DFT results

Co<sub>3</sub>Ni in P4/mmm; DFT-PBEsol; volume 10.4 Å³ per atom
LaRuZn in P-62m; DFT-PBEsol; formation energy -0.19 eV per atom
TiVCr2N4 in Pmm2, at 4.5 GPa; DFT-r2SCAN (remark: doubtful: two programs disagree under PBEsol); reflectance at 589 nm 41.20 %; extinction coefficient at 589 nm 2.183; extinction coefficient at 193 nm 1.715
SnB<sub>2</sub>O<sub>3</sub>F<sub>2</sub> in P31m; DD-RSH-CAM; theoretical smallest direct gap 7.282 eV
MgGa2Te4 in I422, at 6 GPa; DFT-PBEsol; volume 25.0 Å³ per atom
Cd<sub>2</sub>Zn<sub>5</sub>S<sub>7</sub> in R3m; DFT-PBEsol; volume 20.7 Å³ per atom
magnesium boron nitride (Mg<sub>3</sub>BN<sub>3</sub>) in P4/mmm, +1.5% biaxial strain in (100), no Poisson relaxation; PET-MAD-S 1.6 (machine-learned potential); lowest optical phonon at the zone centre (negative if imaginary) 149.7 cm⁻¹
LiCu3ZrTe4 in P-43m; AM05; formation energy -0.42 eV per atom
Hg<sub>2</sub>Zn<sub>5</sub>S<sub>7</sub> in I-4m2; DFT-r2SCAN; mean electron effective mass 0.18 electron masses
Ru<sub>4</sub>FeAl<sub>3</sub> in P4/mmm; PET-OMat-S (machine-learned potential); volume 13.3 Å³ per atom
Ru<sub>2</sub>PtNiAl<sub>4</sub> in P4mm; mTASK; theoretical band gap 0.00 eV
CaNi<sub>3</sub>SiGe<sub>3</sub>O<sub>12</sub> in R-3; DFT-PBEsol (remark: doubtful: the cell isn't fully relaxed); hole mass (harmonic mean over directions) 5.092 m_e; largest spin moment on one atom 0.025 μB
VWO4 in Pmc21; r2SCAN-L; density of states within about 0.4 eV of the Fermi level 0.348 states/eV per atom; spin polarisation near the Fermi level 49.06 %; largest spin moment on one atom 1.714 μB
ZrPd in P4/nmm; DFT-HSE06; formation energy -0.72 eV per atom [lab value: ZrPd (Cm): formation enthalpy -122.6 kJ/mol, or -0.6353 eV/atom (high-temperature mixing calorimetry at 1400 K)]
NiPt in P2/m, uniaxial [001] strain of +3%, laterally clamped; DFT-HSE06; theoretical band gap 0.00 eV [lab value: unstrained Pt0.5Ni0.5 (alloy, disordered fcc, Fm-3m): band gap 0 eV (a metal, no gap)]
Zr<sub>5</sub>Al<sub>2</sub>C<sub>3</sub> in R-3m; DFT-HSE06; theoretical band gap 0.00 eV
ZrSnPt<sub>3</sub>Se<sub>10</sub> in P3m1, ε<sub>biax</sub> = -0.8% in the (0001) plane; r2SCAN+D3(BJ); strain normal to the (0001) plane 1.137 %
ordered Sr<sub>0.5</sub>Ca<sub>0.5</sub>Ti<sub>2</sub>O<sub>5</sub> in P1, ε<sub>biax</sub> = -3% in the (100) plane; WC; theoretical smallest direct gap 2.990 eV
WCo<sub>5</sub> in Cmmm; DFT-r2SCAN; density 11.73 g/cm³; mean distance to the nearest neighbour 2.464 Å; lattice constant a 3.521 Å; lattice constant b 10.84 Å; lattice constant c 3.548 Å; mean distance from the Co site to its 12 nearest neighbours 2.513 Å
TaV<sub>3</sub>B<sub>4</sub> in P-1; DFT-r2SCAN; density of states within about 0.4 eV of the Fermi level 0.295 states/eV per atom; energy relative to the Cm order 1.807 meV/atom
Ca<sub>2</sub>ScCu<sub>4</sub>Ge<sub>3</sub> in P-4m2; DFT (LDA); density of states within about 0.2 eV of the Fermi level 0.429 states/eV per atom
InGa<sub>3</sub>Al<sub>2</sub>N<sub>6</sub> in C222, ε<sub>biax</sub> = -2% in the (001) plane; GW (G0W0@PBEsol); theoretical smallest direct gap 3.015 eV
Zr2NiSi in Pmmn; PBEsol+DMFT; largest lasting moment of a d shell in the paramagnet 0.068 μB; largest instantaneous moment of a d shell 1.059 μB; mass enhancement of the quasiparticles 1.063
BeMnTe<sub>2</sub> in I-42d; DFT-PBEsol; onset of strong absorption (10 per μm) 1.743 eV; reflectance at 589 nm 39.61 %; refractive index at 589 nm 3.938; extinction coefficient at 589 nm 1.304; refractive index at 193 nm 1.833; extinction coefficient at 193 nm 2.457